Within DFT-LDA, BiInGa2O6 in P-3m1 is found to have an atomic volume of 12.3 Å³/atom.
WMo7N8 in P3m1 (+1% biaxial strain in the (0001) plane) was studied in MACE-MPA-0 (machine-learned potential), where its atomic volume equals 10.1 Å³/atom.
Ag2 Lu1 in I4/mmm was studied in DFT (PBE), where its atomic volume equals 20.7 Å³/atom.
Within GFN1-xTB (tight binding), Co1 Ni2 Si6 in Immm is found to have an atomic volume of 14.4 Å³/atom.
Within revPBE, zinc-blende InAs in F-43m is found to have an atomic volume of 30.3 Å³/atom. As measured, it has a volume of 27.79 Å³/atom (diffraction).
β-LiPb in Pm-3m (-2.4% uniaxial strain along [110]) was studied in revPBE, where its atomic volume equals 23.4 Å³/atom. In the lab, unstrained LiPb (Pm-3m) shows a volume of 21.84 Å³/atom (diffraction).
Within DFT (PBEsol), CoNiGeSi in Pmc21 (+1.5% uniaxial strain along [100]) is found to have an atomic volume of 12.3 Å³/atom.
C3Si2 in R3m (-1% biaxial strain in the (11-20) plane) was studied in DFT-LDA, where its atomic volume equals 9.3 Å³/atom.
Within r²SCAN+rVV10+SOC, Al1 Ga2 N3 in Imm2 (-1% uniaxial strain along [010]) is found to have an atomic volume of 10.9 Å³/atom.
Within DFT (PBEsol), ordered SrZr0.5Ti0.5O3 in Fm-3m is found to have an atomic volume of 12.9 Å³/atom.
zinc-blende indium antimonide in F-43m was studied in DFT (PBE), where its atomic volume equals 36.5 Å³/atom. As measured, it has a volume of 33.98 Å³/atom (diffraction).
Mo1 N3 Nb1 Ti1 in Amm2 was studied in PET-OMat-S (machine-learned potential), where its atomic volume equals 10.3 Å³/atom.
Within SevenNet-l3i5 (machine-learned potential), Al1 In1 S3 in P63/mmc (-1% uniaxial strain along [11-20]) is found to have an atomic volume of 21.2 Å³/atom.
Within DFT (PBEsol), Cr3 Mg1 O10 Sr4 in I-4m2 is found to have an atomic volume of 12.6 Å³/atom.
Within DFT (PBEsol), Cu3In2AlO6 in C2/m (+1% uniaxial strain along [100]) is found to have an atomic volume of 12.5 Å³/atom.
Within PET-OMat-S (machine-learned potential), HfZrSi3Ge in Cm is found to have an atomic volume of 17.0 Å³/atom.